[r2SCAN] monoclinic Hf2CN (space group C2/m, No. 12), pressurized to 3 GPa: unit cell dimension a = 10.69 Å, b = 3.224 Å, length of lattice vector c = 5.581 Å, ρ_calc = 13.43 g/cm3, mean nearest-neighbor separation = 2.263 Å, shortest C nearest-neighbour distance = 2.257 Å
[r2SCAN] hexagonal Bi2KCs5 (space group P-6m2, No. 187): unit cell dimension a = 6.578 Å, length of lattice vector c = 12.06 Å, ρ_calc = 4.122 g/cm3, mean nearest-neighbor separation = 3.898 Å
[PBEsol] monoclinic BiIn4 (space group C2/m, No. 12): unit cell dimension a = 10.51 Å, b = 4.611 Å, length of lattice vector c = 7.438 Å, ρ_calc = 8.234 g/cm3, mean nearest-neighbor separation = 3.259 Å, interaxial angle β in the conventional cell = 131.6 deg
[HSE06] Hg3Zn2S5 (space group I-4m2): unit cell dimension a = 4.022 Å, length of lattice vector c = 28.97 Å, ρ_calc = 6.327 g/cm3, mean nearest-neighbor separation = 2.446 Å, shortest S nearest-neighbour distance = 2.375 Å, maximum first-shell bond length around sulfur = 2.553 Å
[HSE06] monoclinic HgCd2Mg3Te6 (space group Cm, No. 8), under uniaxial strain of -3% in the [100] direction: unit cell dimension a = 16.52 Å, b = 4.651 Å, length of lattice vector c = 11.08 Å, ρ_calc = 5.118 g/cm3, mean nearest-neighbor separation = 2.801 Å, shortest Te nearest-neighbour distance = 2.784 Å
[r2SCAN] orthorhombic GeSi6C (space group Amm2, No. 38), under uniaxial strain of +1.5% in the [001] direction: unit cell dimension a = 3.653 Å, b = 7.369 Å, length of lattice vector c = 10.59 Å, ρ_calc = 2.951 g/cm3, mean nearest-neighbor separation = 2.151 Å, shortest Ge nearest-neighbour distance = 2.299 Å
[HSE06] Rb3Cs3Cd6AsP5 (space group P31m), -0.75% uniaxial strain along [1-100]: unit cell dimension a = 7.680 Å, length of lattice vector c = 11.23 Å, ρ_calc = 4.493 g/cm3, mean nearest-neighbor separation = 2.961 Å, shortest Cs nearest-neighbour distance = 3.847 Å, maximum first-shell bond length around cesium = 3.925 Å
[PBEsol] UMn2Ge2 (space group I4/mmm): unit cell dimension a = 3.857 Å, length of lattice vector c = 10.63 Å, ρ_calc = 10.35 g/cm3, mean nearest-neighbor separation = 2.512 Å, shortest Mn nearest-neighbour distance = 2.390 Å, maximum first-shell bond length around manganese = 2.390 Å; vs experimental value: a = 3.993, c = 10.809 Å (ThCr2Si2-type tetragonal, powder, 300 K, X-ray diffraction)